Computed values

We ran DFT-LDA on monoclinic KNaAl2Po3Te (space group C2, #5) and found that its hole conductivity effective mass (directional harmonic mean) is 0.428 m0 and its mixing energy relative to Na2Al2Po3Te and K2Al2Po3Te in the Fmm2 structure is 2.924 meV/atom.
In experiments on In0.5Al0.5P (zincblende random alloy, F-43m), the smallest direct gap is 2.6 eV (film, low-temperature optical absorption). When tetragonal InAlP2 (space group P-4m2, #115) (+1.5% isotropic strain within the (100) plane) is calculated with r²SCAN, the calculated band gap Eg is 1.66 eV.
In experiments on InSb (cubic, F-43m), the band gap is 0.18 eV (300 K). We ran HSE on rhombohedral InSb (space group R-3m, #166) and found that its calculated band gap Eg is 0.00 eV.
When cubic Cu7Ge (space group Fm-3m, #225) is calculated with HSE12s, the bulk modulus B is 117 GPa.
When CsSrF3 (space group R-3c) is calculated with r²SCAN, the ρ_calc is 4.297 g/cm³, the mean NN distance is 2.530 Å, the cell parameter a is 6.746 Å, the lattice parameter c is 16.33 Å and the average of the 6 shortest interatomic distances from the Sr site is 2.394 Å.
We ran r²SCAN on trigonal Mg4Zn2S3Se3 (space group P3m1, #156) and found that its formation energy is -1.33 eV/atom.
When KNdSe2 (space group R-3m) is calculated with r²SCAN, the frequency of the lowest Γ-point optical mode (negative values denote imaginary frequencies) is 94.54 cm-1.
When tetragonal Ni5Ag (space group P4/mmm, #123) is calculated with PET-OMat-S (machine-learned potential), the cell volume per atom is 11.9 Å3/atom.
When HfCl2 (space group R3m) is calculated with HSE06+D3, the cell volume per atom is 20.9 Å3/atom.
We ran GGA-PBEsol on orthorhombic Hf2TiSiO8 (space group Cmm2, #35) and found that its calculated Eg^dir is 2.156 eV.
When cubic Na3SeF (space group Pm-3m, #221) is calculated with SevenNet-l3i5 (machine-learned potential), the formation energy is -1.72 eV/atom.
When rhombohedral CsK2Ag3Sb2 (space group R-3m, #166) is calculated with PET-OMat-S+D3(BJ) (machine-learned potential), the cell volume per atom is 31.4 Å3/atom.
We ran MS-PBEl on tetragonal Ba2CdWO6 (space group I4/m, #87) and found that its cell volume per atom is 15.0 Å3/atom.
We ran r²SCAN on monoclinic YScGe2 (space group Pm, #6) and found that its calculated band gap Eg is 0.00 eV.
When rhombohedral CdAlSbTe (space group R3m, #160) (lattice fixed to that of CdAlBiTe) is calculated with HSE, the calculated Eg^dir is 1.400 eV.
We ran WC on tetragonal Zr2Ti2BiSb (space group I4mm, #107) and found that its cell volume per atom is 20.9 Å3/atom.